Calculated properties

formula & symmetry & observed & method & remark & volume [Å³ per atom] \\
\hline
VReCoPt & P2/m & - & MACE-MPA-0 (machine-learned potential) & - & 13 \\
WN & I41md & WN (P-6m2): volume 10.23 Å³/atom (diffraction) & PBEsol & - & 10 \\
Ta$_{11}$Ru & Immm & - & PBEsol & - & 17 \\
Mg$_{6}$S$_{5}$Te & C222 & - & HSE06 & - & 24 \\
Nb$_{2}$CoIr & Pmn2$_{1}$ & - & r2SCAN & - & 15 \\
Cu$_{4}$C$_{4}$N$_{4}$Se$_{3}$S & Cm & - & HSE06 & - & 20 \\
RbKNaCuF$_{6}$ & F$\bar{4}$3m & - & r2SCAN & - & 14 \\
La$_{3}$Li$_{3}$Bi$_{4}$ & I$\bar{4}$3d & - & MACE-MPA-0 (machine-learned potential) & - & 27 \\
CdHg$_{3}$Se$_{3}$Te & R3m & - & r2SCAN & - & 31 \\
CsLiSnCl$_{6}$ & P312 & - & HSE06 & - & 33 \\
ZrAgAl & Cmcm & - & PBEsol & - & 18 \\
Cu$_{4}$In & Imma & - & PET-OMat-S (machine-learned potential) & - & 14 \\
Zn$_{3}$HgV$_{4}$O$_{14}$ & C2 & - & PBEsol & - & 13 \\
Bi$_{2}$SSe$_{2}$ & Cm & - & PET-OMat-S+D3(BJ) (machine-learned potential) & - & 27 \\
In$_{2}$GaAsSb$_{2}$ & F222 & - & r2SCAN & - & 25 \\
In4GaP5 & I-4m2 & - & SevenNet-0 (machine-learned potential) & - & 25 \\
FePtNi2 & I-4m2 & - & PET-OMat-S (machine-learned potential) & - & 12 \\
Cd3ZnSSe3 & Amm2 & - & B3PW91 & - & 27 \\
InCu$_{3}$O$_{2}$ & Cmce & - & MACE-MPA-0 (machine-learned potential) & doubtful: it relaxed to a cell whose proportions differ from the given one's by over 8% & 16 \\
Au$_{8}$CuGe$_{2}$ & C2/m & - & PET-OMat-S (machine-learned potential) & - & 18 \\
Ti$_{3}$MoCo$_{2}$Si$_{3}$ & Amm2 & - & r2SCAN & - & 13 \\
HfTi$_{3}$C$_{2}$As$_{2}$ & P3m1 & - & PBEsol & - & 14 \\
Ti$_{3}$MoWRh & I4/mmm & - & PBEsol & - & 15 \\
Pb$_{2}$SnTeSe$_{2}$ & Cm & - & PBEsol & - & 29 \\